crystal & symmetry & system & method & V/N [Å^3/atom] & observed \\
\hline
monoclinic Au2 In1 Pd1 Sn4 & P2/m & (001)-plane biaxial strain: +0.75% & SevenNet-l3i5 (machine-learned potential) & 24.5 & - \\
BaCaF4 & P4/mmm & +2% biaxial strain in the (001) plane & PBE & 17.6 & - \\
B-tantalum pentoxide & C2/c & external pressure of 2 GPa & PBEsol & 11.8 & Ta2O5 (Pmmm) at ambient pressure: volume = 12.73 Å³/atom (diffraction) \\
tetragonal Bi1 Cu1 O1 Se1 & P4/nmm & - & PET-MAD-S 1.6 (machine-learned potential) & 17.4 & - \\
trigonal Ga1 In1 Sb2 & P3m1 & - & PBEsol & 31.6 & - \\
tetragonal Be1 S2 Zn1 & I-42d & - & SevenNet-0 (machine-learned potential) & 17.1 & - \\
AlN & P63/mmc & at 1.5 GPa & rev-vdW-DF2 & 14.6 & AlN (P63mc) at ambient pressure: volume = 10.43 Å³/atom (diffraction) \\
hcp In & P63/mmc & - & PBEsol & 25.8 & In (I4/mmm): volume = 26.02 Å³/atom (diffraction) \\